Zr2NbAl (Cmcm) by DFT (r2SCAN) => enthalpy of formation -0.3 eV/atom
BiInS3 (Pnma) by DFT (r2SCAN) => enthalpy of formation -0.6 eV/atom
TlCuS (P4/nmm) by r2SCAN+rVV10 => enthalpy of formation -0.3 eV/atom [experiment: formation enthalpy -88.31 kJ/mol (298 K, EMF of cells with a Cu+ solid electrolyte)]
Hf2RhPt (Cmcm) by DFT (r2SCAN) => enthalpy of formation -1.1 eV/atom